Cd3Zn5Hg2S2Te8 in No. 1 / PET-OMat-S+D3(BJ) (machine-learned potential) / E_f: -0.38 eV per atom
WSe3O12 in R-3 / SevenNet-l3i5 (machine-learned potential) / arithmetic mean of the Voigt and Reuss shear moduli: 106.1 GPa / Young's modulus E in the Hill approximation: 238.5 GPa / largest normal-mode wavenumber at the simulation cell's Brillouin-zone center: 870.5 1/cm / mixing enthalpy with respect to R-3c WO3 and R-3c SeO3: 14.69 meV atom⁻¹ / Poisson's ratio (Voigt–Reuss–Hill average): 0.124 / aggregate compressional wave velocity V_P: 6.426 km s⁻¹
Ag2GeTe3 in No. 8, Te_Ge^× center, supercell size: 30 atoms / MS-PBEl / density of electronic states g(E) within roughly 0.4 eV on either side of the Fermi level: 0.198 states/eV per atom
IrRuCaSi2 in No. 119, (100) surface plane, slab thickness = 8.2 Å / r2SCAN+SOC / surface energy: 2.07 J/m²
HoH3O3 in P63/m / PBEsol+SOC / net magnetic moment μ: 0.55 μB per atom; vs experimental value: saturation moment per atom 1.086 μB (single crystal, along c, saturation magnetization in fields up to 14 kG)
MoW2Ta3 in No. 65, Ag_Mo center, 16.7% Ag-doped / r²SCAN / a-axis length: 4.560 angstrom / lattice parameter b: 13.70 angstrom / cell parameter along the c axis: 6.453 angstrom / avg. dopant–NN distance (8 neighbors): 2.844 angstrom / per-atom volume change ΔV/V_0: 0.411 %
AlIn2As3 in No. 186, In_i^× center, supercell size: 36 atoms, reference: pure elements / BLYP (remark: doubtful: it includes the strain energy of another functional's geometry) / E_f: 3.37 eV
Au2CuNi8 in No. 12 / EAM (force field) / volume: 12.0 Å^3/atom
AlAg in No. 12 / GGA-PBEsol / computed band gap: 0.00 eV
ZrGa2-type Al2Ti, Sn_Al center (site 1 of 3), 1 out of 24 / GGA-PBEsol / substitution energy: 0.64 eV
NbZrHf6N8 in No. 5 / r²SCAN / theoretical density: 12.36 g/cm3 / mean nearest-neighbor separation: 2.232 angstrom / a-axis length: 6.405 angstrom / lattice parameter b: 12.72 angstrom / cell parameter along the c axis: 5.519 angstrom / ∠(a, c) of the conventional cell: 125.2 degrees
CoZr3Ge2 in No. 62, (001) surface plane, slab thickness = 15.6 Å / r2SCAN+rVV10 / density of electronic states g(E) within roughly 0.2 eV on either side of the Fermi level: 0.731 states/eV per atom